Computed values

NaRh2AsO6 [C2/m], compare: mixture
functional: BEEF-vdW against the same mixture
E(compound) − E(competing-phase mixture) in BEEF-vdW: -28 meV atom⁻¹

CsCaLuF6 [F-43m]
functional: r2SCAN
total magnetic moment per atom: 0.00 μB/atom

layered MnLi<sub>2</sub>O<sub>3</sub> [C2/m, No. 12]
functional: HSE06
theoretical band-gap energy: 4.23 eV
experimental value: optical gap 2.03 eV (roughly, at an unstated temperature, from the optical absorption edge)

tetragonal OsLiIF<sub>5</sub> [P4/n, No. 85]
functional: r2SCAN
theoretical band-gap energy: 0.94 eV

orthorhombic CuLi<sub>2</sub>PO<sub>4</sub> [Pmn2<sub>1</sub>, No. 31]
functional: r2SCAN
mass per unit volume: 3.56 g/cm³
signed distance to the hull of all other phases (positive above): 55 meV atom⁻¹
E<sub>coh</sub> per atom: 4.85 eV/atom

trigonal W<sub>2</sub>FeCsO<sub>8</sub> [P-3m1, No. 164]
functional: r²SCAN+U
E<sub>f</sub>: -2.13 eV/atom

monoclinic FeLi<sub>2</sub>O<sub>3</sub> [Cc, No. 9]
functional: PBEsol+U, of the electrons alone, at long wavelengths
index of refraction (n): 3.440
birefringence Δn: 1.274

tetragonal TiSi<sub>5</sub>O<sub>12</sub> [I-4m2, No. 119]
functional: r2SCAN
mass per unit volume: 1.66 g/cm³
E<sub>coh</sub> per atom: 6.46 eV/atom

hexagonal NaAs<sub>4</sub>O<sub>6</sub>Br [P6mm, No. 183]
functional: rev-vdW-DF2
total magnetic moment per atom: 0.00 μB/atom

monoclinic Au<sub>3</sub>FeNa<sub>4</sub>O<sub>8</sub> [C2/m, No. 12]
functional: r²SCAN+U
mean atomic volume: 13.0 Å³/atom

cubic Ga<sub>4</sub>Cr [Im-3m, No. 229]
functional: r2SCAN
mass per unit volume: 6.26 g/cm³
signed distance to the hull of all other phases (positive above): -54 meV atom⁻¹
E<sub>coh</sub> per atom: 3.07 eV/atom
density of states at the Fermi level: 0.08 per eV per atom

LaZnSn [P-6m2]
functional: r2SCAN
mass per unit volume: 6.77 g/cm³
signed distance to the hull of all other phases (positive above): 33 meV atom⁻¹
E<sub>coh</sub> per atom: 3.62 eV/atom
density of states at the Fermi level: 0.45 per eV per atom

hcp Tc [P63/mmc], (10-10) surface
functional: r2SCAN
surface formation energy: 2.74 J/m²

tetragonal PtCuO<sub>2</sub> [I4<sub>1</sub>22, No. 98]
functional: r2SCAN
mass per unit volume: 10.22 g/cm³
E<sub>coh</sub> per atom: 4.48 eV/atom

rhombohedral ScLu<sub>2</sub>Te<sub>3</sub> [R-3, No. 148]
functional: r2SCAN
total magnetic moment per atom: 0.00 μB/atom

rutile CoF<sub>2</sub>
functional: r²SCAN+U
mean atomic volume: 11.7 Å³/atom
experimental value: volume 11.69 Å³/atom (diffraction)